| compound | space group | case | functional | remark | result | measured |
|---|---|---|---|---|---|---|
| barium calcium tin selenide (Ba2CaSnSe4) | P2/m | - | r2SCAN | - | unit cell dimension a 7.722 Å; cell parameter along the b axis 4.471 Å; lattice parameter c 7.780 Å | - |
| rubidium lithium arsenide (Rb2LiAs) | Cmcm | - | r2SCAN | - | unit cell dimension a 10.61 Å; cell parameter along the b axis 8.233 Å; lattice parameter c 6.209 Å | - |
| Y-Pt-Au-In compound YPtAuIn | F-43m | point defect Ag_Au, 1 in 8 | r2SCAN | - | unit cell dimension a 6.861 Å; avg. dopant–NN distance (8 neighbors) 2.991 Å; relative change in volume per atom 0.030 % | - |
| tantalum niobium vanadium nitride (Ta4NbVN6) | P-6 | - | r2SCAN | - | unit cell dimension a 5.165 Å; lattice parameter c 5.737 Å | - |
| stannite-type copper zinc germanium sulfide | - | point defect Re_Zn, 1 in 5 | r2SCAN | - | unit cell dimension a 5.294 Å; lattice parameter c 10.63 Å; avg. dopant–NN distance (4 neighbors) 2.265 Å; relative change in volume per atom 0.552 % | - |
| copper gallium silicide (Cu7GaSi2) | I4/mmm | - | r2SCAN | - | unit cell dimension a 3.987 Å; lattice parameter c 16.51 Å | - |
| chalcopyrite copper aluminum disulfide | - | - | r2SCAN | - | unit cell dimension a 5.296 Å; lattice parameter c 10.47 Å | a = 5.323 Å |
| Ga6P2As3Sb | Pmm2 | - | r2SCAN | - | unit cell dimension a 4.010 Å; cell parameter along the b axis 12.05 Å; lattice parameter c 5.659 Å; D_calc 5.021 g/cc; avg. NN distance r_NN 2.418 Å; average distance between P and its 4 nearest neighbours 2.388 Å | - |
| ScFe4Al8 | I4/mmm | - | r2SCAN | - | unit cell dimension a 8.612 Å; lattice parameter c 4.969 Å | a = 8.602, c = 4.998 Å |
| Zr-Ir compound Zr5Ir3 | P63/mcm | - | r2SCAN | - | unit cell dimension a 8.041 Å; lattice parameter c 5.515 Å | - |
| WGeAs | C2/m | - | r2SCAN | - | unit cell dimension a 9.227 Å; cell parameter along the b axis 3.300 Å; lattice parameter c 7.686 Å; D_calc 10.88 g/cc; avg. NN distance r_NN 2.556 Å; lattice angle β of the conventional cell 120.1 deg | - |
| lanthanum chromium carbide (La2Cr2C3) | C2/m | - | r2SCAN | - | unit cell dimension a 10.34 Å; cell parameter along the b axis 3.587 Å; lattice parameter c 5.914 Å | - |
| strontium indium tin oxide (SrIn2SnO6) | R3 | point defect Sb_Sn, 1 in 4 | r2SCAN | - | unit cell dimension a 5.636 Å; lattice parameter c 14.95 Å; avg. dopant–NN distance (6 neighbors) 2.039 Å; relative change in volume per atom 0.924 % | - |
| wurtzite zinc telluride | P63mc | point defect Sn_Te, 1 in 18 | r2SCAN | - | unit cell dimension a 4.290 Å; lattice parameter c 7.168 Å; avg. dopant–NN distance (4 neighbors) 2.632 Å; relative change in volume per atom -0.101 % | - |
| ZnAg2SiO4 | Pc | point defect Nb_Si, 1 in 4 | r2SCAN | - | unit cell dimension a 5.535 Å; cell parameter along the b axis 5.555 Å; lattice parameter c 8.873 Å; avg. dopant–NN distance (4 neighbors) 1.857 Å; relative change in volume per atom 4.056 % | - |
| rock-salt zinc oxide | Fm-3m | point defect Ta_Zn, 1 in 27 | r2SCAN | - | unit cell dimension a 4.318 Å; avg. dopant–NN distance (6 neighbors) 2.040 Å; relative change in volume per atom 3.561 % | - |
| Mg-Rh-Bi compound Mg5Rh6Bi | C2/m | - | r2SCAN | - | unit cell dimension a 4.433 Å; cell parameter along the b axis 13.26 Å; lattice parameter c 6.254 Å | - |
| zirconium tantalum carbide (Zr3Ta2C5) | C2/m | point defect Hf_Ta, 1 in 6 | r2SCAN | - | unit cell dimension a 10.84 Å; cell parameter along the b axis 3.259 Å; lattice parameter c 7.995 Å; avg. dopant–NN distance (6 neighbors) 2.306 Å; relative change in volume per atom 0.848 % | - |
| stannite-type CdCu2SiTe4 | - | point defect Mo_Cu, 1 in 8 | r2SCAN | - | unit cell dimension a 6.176 Å; lattice parameter c 11.92 Å; avg. dopant–NN distance (4 neighbors) 2.622 Å; relative change in volume per atom 1.470 % | - |
| GaAlInNAs2 | P1 | - | PBEsol | - | unit cell dimension a 3.790 Å; cell parameter along the b axis 5.351 Å; lattice parameter c 6.628 Å; D_calc 5.285 g/cc; avg. NN distance r_NN 2.155 Å; average Al nearest-neighbor distance 1.873 Å | - |
| lithium lanthanum ruthenium oxide (LiLa2RuO6) | C2/m | point defect Re_Ru, 1 in 4 | r2SCAN | not the ground state | unit cell dimension a 9.608 Å; cell parameter along the b axis 5.516 Å; lattice parameter c 5.627 Å; avg. dopant–NN distance (6 neighbors) 1.909 Å; relative change in volume per atom 0.144 % | - |
| NdBi2O4I | P4/mmm | La substituting for Nd, 1 in 4 | PBEsol | - | unit cell dimension a 3.956 Å; lattice parameter c 9.527 Å; avg. dopant–NN distance (8 neighbors) 2.481 Å; relative change in volume per atom 0.689 % | - |
| potassium yttrium vanadium oxide (K3YV2O8) | P-3m1 | point defect Cl_O (2-fold site), 4.17% Cl | r2SCAN | - | unit cell dimension a 5.921 Å; lattice parameter c 7.756 Å; average distance from the impurity site to its closest neighbour 2.257 Å; relative change in volume per atom 2.864 % | - |
| W4AlSe8 | F-43m | Br substituting for Se (4-fold site), 1 in 16 | r2SCAN | - | unit cell dimension a 10.26 Å; avg. dopant–NN distance (4 neighbors) 2.817 Å; relative change in volume per atom 1.083 % | - |